Computed values

With r2SCAN, we obtain for Mg$_{4}$CaBaP$_{4}$ [P2/m, no. 10] (biaxial ε$_{∥}$ = +3%, (100) plane) a maximum distance from Ba to its first-shell neighbors of 3.242 angstrom and a (100) out-of-plane strain of -1.641 %. Calculations on AlBN$_{2}$ [P-6m2, no. 187] with rev-vdW-DF2 yield an electron effective mass of 0.79 m0. With PBEsol, we obtain for Ag$_{4}$TeO$_{5}$ [P-1, no. 2] (biaxial ε$_{∥}$ = +1%, (010) plane) a volume of 14.0 Å3/atom. Calculations on VTi$_{2}$S$_{2}$Se$_{4}$ [P3m1, no. 156] (uniaxial [1-100] strain of -0.75%) with PBE+D3(BJ) yield a volume of 19.0 Å3/atom. Calculations on SiO$_{2}$ [I4$_{1}$/amd, no. 141] with LDA (remark: doubtful: it includes the strain energy of another functional's geometry) yield an energy relative to the P41212 phase of -18.11 meV/atom. With PET-OMAD-S+D3(BJ) (machine-learned potential), we obtain for In3GaTe2Se2 [P3m1] (remark: without LO-TO splitting) a highest-frequency Γ mode without LO–TO splitting of 248 cm⁻¹. Measurements on Au (Fm-3m) find a C44 of 42 GPa (fcc, 298 K), a Poisson's ratio of 0.44 (293 K), a longitudinal speed of sound of 3.24 km/s (approximate), a transverse speed of sound of 1.2 km/s (293 K, hard-drawn) and a Debye temperature of 170 K (3-layer polytype, calorimetric, Debye curve fitted where Cm = half of 3R). Calculations on Au [Fm-3m] with optB86b-vdW yield an elastic stiffness c44 of 32.01 GPa, a ν (Hill average) of 0.436, a speed of sound (longitudinal, polycrystalline) of 3.168 km s⁻¹, an isotropic aggregate V$_{S}$ of 1.069 km s⁻¹ and a θ$_{D}$ from the mean sound velocity of 139.5 K. Calculations on CuGaSSe [Cc] with r2SCAN yield an electron effective mass of 0.10 m0. With GW (G0W0@PBE), we obtain for ZnSiN$_{2}$ [P3m1, no. 156] (biaxial ε$_{∥}$ = -1.2%, (0001) plane) a computed minimum direct band gap of 1.890 eV. Calculations on AgAuTcCl6 [R3] with optB88-vdW yield an average DOS within approximately ±0.2 eV of the Fermi level of 1.035 states/eV per atom. With MACE-MPA-0 (machine-learned potential), we obtain for a sheet of MoS2 (remark: without LO-TO splitting) a highest-frequency Γ mode without LO–TO splitting of 449 cm⁻¹. With MACE-MPA-0 (machine-learned potential), we obtain for LiZn3SbO6 [R-3c] a polycrystalline shear modulus in the Voigt-Reuss-Hill approximation of 49.66 GPa, a Hill Young's modulus E$_{H}$ of 132.1 GPa, an elastic stiffness c11 of 220.4 GPa, an elastic stiffness c12 of 109.4 GPa, an elastic stiffness c13 of 83.43 GPa and an elastic stiffness c33 of 184.5 GPa. With PBEsol, we obtain for FeMnBi$_{2}$O$_{6}$ [R3, no. 146] (biaxial ε$_{∥}$ = -1.5%, (0001) plane) an average DOS within approximately ±0.2 eV of the Fermi level of 0.386 states/eV per atom, a spin polarisation of the electronic states near the Fermi level of -97.91 %, a largest atomic spin magnetic moment of 3.462 Bohr magnetons, a strain energy of 4.561 meV/atom and a mean in-plane stress σ$_{∥}$ (positive = tensile) of -4.066 GPa. Calculations on VTaZrY [Pmm2, no. 25] with PBE yield a computed band gap of 0.00 eV. With PBE, we obtain for Cs4DyV3S9 [R3] a ΔH$_{f}$ of -1.45 eV per atom. With PBE, we obtain for Sr3Mg3N4 [P2/m] (on the lattice of Ca3Mg3N4) an average nearest-neighbor distance of 2.141 angstrom and a Sr-site bond distance averaged over the first neighbor shell of 2.629 angstrom. Experimentally, NbLiO2 (P63/mmc) has a = 2.921, c = 10.459 Å (diffraction). Calculations on layered NbLiO$_{2}$ with PBE yield a lattice parameter a of 2.919 angstrom, a unit-cell parameter c of 10.52 angstrom, a density ρ of 5.640 g/cm^3 and an average nearest-neighbor distance of 2.134 angstrom. Calculations on BiAuHg$_{2}$ [F-43m, no. 216] (pressurized to 1.5 GPa) with r2SCAN yield an average DOS within approximately ±0.2 eV of the Fermi level of 0.502 states/eV per atom and an average v$_{F}$ of 8.299 10⁵ m/s. With AM05, we obtain for PbMgO2 [P4/nmm] (remark: doubtful) a harmonic average of the effective mass of holes over crystal directions of 0.729 m0. With PBEsol+D3(BJ), we obtain for a nanosheet of InS (uniaxial strain of +0.8% in the sheet plane, transverse to the shortest primitive vector) an ionization potential (IP) of 6.23 eV. Calculations on Al4As3Sb [Cm] (+4.5% biaxial strain in the (010) plane) with PBEsol yield a volume of 26.0 Å3/atom. Calculations on ordered SrTe$_{0.75}$Se$_{0.25}$ [Pm-3m, no. 221] with HSE06@PBE yield a computed band gap of 2.53 eV. Experiment gives TiBaO3 (phase not stated) an electron mass of 10 m_e (smallest effective mass, slightly oxygen-deficient). With LDA, we obtain for cubic perovskite TiBaO$_{3}$ an electron effective mass of 0.60 m0. Calculations on Ni$_{2}$Pt$_{2}$GeSi$_{3}$ [Pm, no. 6] (uniaxial [100] strain of -2%) with PBEsol yield a computed band gap of 0.00 eV.